Computed values

compound & space group & system & method & remark & result & observed \\
\hline
LaAs$_{2}$ & P2$_{1}$/c & (010) facet, 6.8 Å thick film & rev-vdW-DF2 & doubtful: it includes the strain energy of another functional's geometry & surface energy 0.80 J/m2 & - \\
Ca$_{6}$Zn$_{5}$Ga & C2/m & cadmium at the zinc position (site 2 of 3), on 1 of 15 sublattice sites & WC & - & density of states within about 0.4 eV of the Fermi level 0.611 states/eV per atom & - \\
CdSnAsSb & R3m & (11-20) surface, 8.9 Å film & DFT-HSE06 & - & electron affinity 4.27 eV & - \\
Na$_{2}$CaGeCl$_{6}$ & R3 & selenium at the chlorine position (site 1 of 2), on 1 of 24 sublattice sites & DFT-PBEsol & - & net spin moment of the cell 1 μB; largest spin moment on one atom 0.234 μB & - \\
La$_{6}$C$_{2}$N & C2/m & (010) facet, 5.5 Å thick film & DFT-PBEsol & - & density of states within about 0.2 eV of the Fermi level 1.177 states/eV per atom & - \\
Y$_{4}$Sc$_{3}$InN$_{8}$ & R3m & neutral interstitial copper atom, relative to the pure elements, supercell of 48 atoms & DFT-PBEsol & - & defect formation energy 3.69 eV & - \\
Sc3PdNi2 & P4/mmm & (110) surface, 4.5 Å film & DFT-r2SCAN & - & surface energy 1.30 J/m2 & - \\
VIr$_{2}$ & I4$_{1}$/amd & (001) facet, 17.3 Å thick film & DFT-PBEsol & - & density of states within about 0.2 eV of the Fermi level 1.040 states/eV per atom; spin polarisation near the Fermi level 7.28 %; largest spin moment on one atom 0.176 μB & - \\
HfZr2S2Se4 & Cm & - & TM & - & hole mass (harmonic mean over directions) 0.305 m_e & - \\
IrCo & R3m & ruthenium at the cobalt position (site 4 of 4), dopant: Ru, 25% & DFT-r2SCAN & not the ground state & density of states within about 0.4 eV of the Fermi level 1.021 states/eV per atom; spin polarisation near the Fermi level -24.68 %; net spin moment of the cell 6.07 μB; largest spin moment on one atom 2.023 μB & - \\
SrAl$_{2}$S$_{2}$Se$_{2}$ & Cccm & - & DFT-PBEsol & - & energy of formation -1.36 eV/atom & - \\
ZrTa$_{2}$Ir$_{2}$Ga$_{2}$ & R$\bar{3}$m & (10$\bar{1}$1) facet, 11.1 Å thick film & DFT-r2SCAN & - & density of states within about 0.2 eV of the Fermi level 0.692 states/eV per atom & - \\
SiC2N4 & Pn-3m & Pt substituting for Si, 1 in 8 & DFT-r2SCAN & doubtful & largest spin moment on one atom 1.500 μB & - \\
half-Heusler ZrNiBi & - & platinum at the nickel position, on 1 of 8 sublattice sites & DFT-HSE06 & - & substitution energy -0.72 eV & - \\
Ga$_{4}$Te$_{2}$SeS & - & atomically thin sheet & r2SCAN+D3(BJ) & - & calculated widest gap near the Fermi level 1.877 eV; calculated gap between filled and empty levels 1.877 eV & - \\
MgTiIrGa & F$\bar{4}$3m & (110) facet, 10.9 Å thick film & DFT-PBEsol & - & surface energy 1.81 J/m2 & - \\
CaCu$_{2}$Ga$_{3}$ & P6/mmm & neutral vacant calcium site, 36-site supercell & DFT-r2SCAN & - & mean outward shift of the defect site's first shell of neighbours -0.071 Å; largest shift of a host atom 0.299 Å & - \\
trigonal GeSb$_{4}$Te$_{7}$ & - & nickel at the germanium position, on 1 of 4 sublattice sites & PET-OMat-S (machine-learned potential) & doubtful: it includes the strain energy of another functional's geometry & substitution energy 0.70 eV & - \\
ZnAlAsS & Cm & - & DFT-PBEsol & - & shear modulus (Hill average) 36.65 GPa; Young's modulus (Hill average) 94.07 GPa; Poisson's ratio (Hill average) 0.283; longitudinal speed of sound in a polycrystal 5.560 km/s; transverse speed of sound in a polycrystal 3.058 km/s; elastic Debye temperature 367.1 K & - \\
Sc$_{2}$Te$_{3}$ & C2/m & - & PET-MAD-S 1.6 (machine-learned potential) & - & volume 30.2 Å³/atom & Sc2Te3 (Fddd): volume 29.41 Å³/atom (298 K, diffraction) \\
Sc3NiAu2 & P4/mmm & Cu substituting for Ni, 1 in 4 & DFT-PBEsol & - & substitution energy 0.44 eV & - \\
La$_{2}$Cr$_{2}$CSi$_{2}$ & I4/mmm & antimony at the silicon position, dopant: Sb, 10% & vdW-DF-cx & - & density of states within about 0.4 eV of the Fermi level 0.891 states/eV per atom & - \\
Cu$_{4}$As & I4/m & (110) facet, 8.2 Å thick film & DFT-r2SCAN & - & surface energy 0.14 J/m2 & - \\
α-V2O5 & Pmmn & (100) surface, 7.1 Å film & DFT-HSE06 & - & calculated smallest direct gap 4.017 eV & bulk V2O5 (Pmmn): smallest direct gap 2.3 eV (powder, diffuse reflectance) \\
t-ZrO$_{2}$ & - & - & DFT-r2SCAN & - & bulk modulus 190 GPa & ZrO2 (phase not stated): bulk modulus 212 GPa \\
CoPtCu$_{2}$ & P4mm & (110) facet, 3.8 Å thick film & PBEsol+SOC & - & density of states within about 0.2 eV of the Fermi level 0.996 states/eV per atom; largest spin moment on one atom 1.897 μB; largest orbital moment on one atom, in size 0.084 μB & - \\
RhCo$_{2}$ & Fd$\bar{3}$m & palladium at the rhodium position, on 1 of 8 sublattice sites & DFT-PBEsol & - & density of states within about 0.4 eV of the Fermi level 1.200 states/eV per atom; net spin moment of the cell 35.87 μB; largest spin moment on one atom 1.898 μB & - \\
MgZrN$_{2}$ & Pnma & (100) facet, 9.6 Å thick film & DFT-HSE06 & - & mean distance to the nearest neighbour 2.053 Å; distance between the film's outermost nuclei 7.817 Å; shortest distance between two atoms 1.978 Å & - \\
Sc2S & P63/mmc & (10-10) surface, 14.8 Å film & mBEEF & - & work function 2.80 eV & - \\
La$_{2}$FeAlO$_{6}$ & I4/m & neutral vacant lanthanum site, 40-site supercell & OFR2 & not the ground state & net spin moment of the cell 7 μB; largest spin moment on one atom 1.494 μB & - \\
Co$_{2}$PtNi$_{2}$ & - & (001)-oriented film, t$_{film}$ ≈ 8 Å, surface ∥ parent {110}_tet & DFT-HSE06 & - & calculated band gap 0.00 eV & - \\
Cs$_{2}$SCl$_{4}$Br$_{2}$ & I4/mmm & (101) facet, 11.9 Å thick film & TASK & - & electron affinity 3.50 eV & - \\